Calculated properties

compound  symmetry  system  method  volume per atom [Å3/atom]  experimental value
Cu3Au-type SnNi3  -  -  DFT-LDA  12.1  volume = 13.03 Å³/atom (diffraction)
GaCdAsS  R3m, no. 160  +2% equibiaxial strain in (0001)  r2SCAN meta-GGA  24.6  -
SrAl2S4  I422  -  PET-MAD-S 1.6 (machine-learned potential)  23.6  -
ZnRh2Ba2  R-3m, no. 166  -  HISS  33.5  -
Sn6S5Se  C2/m, no. 12  -  HSE06 hybrid DFT  25.1  -
Sn2HfGeO8  Cmmm, no. 65  -  r2SCAN meta-GGA  11.5  -
AlNi2Nb  P63/mmc, no. 194  -  OFR2  13.3  -
indium phosphide (InP)  -  ε_[110] = +1.6%, uniaxial  DFT (PBEsol)  25.6  unstrained InP (F-43m): volume = 25.27 Å³/atom (diffraction)
Au3NbTa  Cmcm, no. 63  -  DFT (PBEsol)  17.0  -
VGaF6  R-3  +0.75% biaxial strain in the (0001) plane  HSE06 hybrid DFT  13.0  -
Ga3InPAs3  Pmm2, no. 25  -  DFT (PBEsol)  23.3  -
stannite CZTS  -  -  r2SCANh  19.8  Cu2ZnSnS4 (I-4): volume = 20.02 Å³/atom (293 K, diffraction)
GePb5C2  R3m, no. 160  -  r2SCAN+SOC  25.6  -
CdPd2Pt2  Immm, no. 71  -  HSE12  15.7  -
YMgTlCl6  P312, no. 149  -  PET-OMat-S (machine-learned potential)  31.5  -
SnSi3  P-4m2, no. 115  at 0.5 GPa  r2SCAN meta-GGA  23.2  -
BaBO3  P1, no. 1  -  HISS  15.7  -
Ta2PtPd  Cmmm  -  BLYP  17.2  -
LiCaAs  I4/mmm, no. 139  -  r2SCAN meta-GGA  21.9  -
GeSi5  I-4m2, no. 119  ε_[110] = -2%, uniaxial  Tersoff (force field)  20.3  -
Nb3AsN  Pm-3m, no. 221  -  r2SCAN+D3(BJ)-ATM+SOC  14.8  -
PtCdF6  R-3  -  DFT-LDA  12.8  volume = 13.82 Å³/atom (diffraction)
Ag2LaSi2  Fmmm, no. 69  -  HSE06 hybrid DFT  19.8  Ag2LaSi2 (I4/mmm): volume = 19.63 Å³/atom (diffraction)
ZnAu2GeTe4  I-42m, no. 121  -  r2SCAN meta-GGA  30.1  -